Computed values

Within GGA-PBEsol, Na2CO3 (space group C2/m, no. 12) is found to have a volume of 11.4 Å³/atom. When it is measured, the volume is 11.56 Å³/atom (295 K, diffraction).